Ga10HfMn2Sr in No. 47 ((001) in-plane biaxial strain of +2.4%) was studied in DFT-LDA, where its lattice constant a equals 4.235 Å, its length of lattice vector b equals 6.889 Å, its c equals 8.175 Å, its density equals 7.473 g/cc, its average nearest-neighbour interatomic distance equals 2.561 Å and its distance from manganese to the closest atom in its first coordination shell equals 2.397 Å.
kesterite Cu2MgS4Sn ((001) in-plane biaxial strain of +2%) was studied in GGA-PBE, where its cell volume per atom equals 21.4 Å^3/atom.
Within GGA-PBE, La2Si3N4O3 in P-421m is found to have a cell volume per atom of 13.2 Å^3/atom.
In the lab, V2Zr (Fd-3m) shows a volume of 17.01 Å³/atom (diffraction). MgCu2-type V2Zr was studied in GGA-PBEsol, where its cell volume per atom equals 15.9 Å^3/atom.